{"compound": "ClO3Rb", "space_group": "R3m", "method": "r²SCAN+rVV10", "volume [Å³/atom]": 16.5, "expt.": "volume = 17.51 Å³/atom (diffraction)"}
{"compound": "CrP4", "space_group": "C2/c", "method": "vdW-DF2", "volume [Å³/atom]": 17.2}